Calculated properties

alpha-CdP₂, at a pressure of 1 GPa by HSE → a 9.900 Å, b lattice parameter 5.408 Å, lattice parameter c 5.169 Å, volumetric mass density 4.184 g/cm^3, mean nearest-neighbour distance 2.287 Å, shortest center-to-vertex distance in the P coordination polyhedron 2.158 Å [lab value: CdP2 (Pna21): a = 9.9, b = 5.408, c = 5.171 Å (diffraction, on the paper's own axes); CdP2 (α, Pna21) at ambient pressure: density 4.19 g/cm³ (single crystal, directly measured density)]
tetragonal In₂GaTe₂S (space group P4mm) by TM (remark: doubtful: it includes the strain energy of another functional's geometry) → heat of formation -0.1 eV per atom
Li2InAsI6 (space group R-3) by PBE0 → theoretical bandgap energy 2.7 eV
beta-Cr2N (space group P-31m) by HSE → volume per atom 9 Å³ per atom [lab value: volume 9.97 Å³/atom (diffraction)]